Computed values

| Formula | Symmetry | Functional | Mean atomic volume [Å³ per atom] | measured |
|---|---|---|---|---|
| palladium gold chloride PdAu2Cl4 | P-1 | r2SCAN+rVV10 | 23.2 | - |
| sodium barium lutetium oxide NaBa2Lu5O10 | P21/c | hybrid DFT (HSE06) | 14.7 | - |
| RuO2 | Pa-3 | DFT (r2SCAN) | 9.5 | RuO2 (P42/mnm): volume 10.46 Å³/atom (diffraction) |
| LiCl·H2O | Cmcm | r2SCAN+rVV10 | 10.8 | volume 11.26 Å³/atom (173 K, diffraction) |
| protactinium cobalt silicide PaCo2Si2 | P4/nmm | DFT (r2SCAN) | 14.3 | - |
| Li5Yb2Bi2As | I4mm | r2SCAN+rVV10 | 20.9 | - |
| cesium nickel tin oxide CsNiSn2O6 | C2/m | DFT (r2SCAN) | 17.8 | - |
| lithium strontium calcium phosphide Li2SrCaP2 | P-3m1 | DFT (r2SCAN) | 20.6 | - |
| sodium iron oxide Na5Fe4O8 | P-4 | DFT (r2SCAN) | 13.3 | - |
| Ta5Si2B | Ima2 | DFT (PBE) | 15.1 | - |
| gupeiite (triiron silicide) | - | DFT (r2SCAN) | 11.1 | volume 11.24 Å³/atom (diffraction) |
| Zr2RhH2 | I4/mmm | DFT (r2SCAN) | 12.6 | - |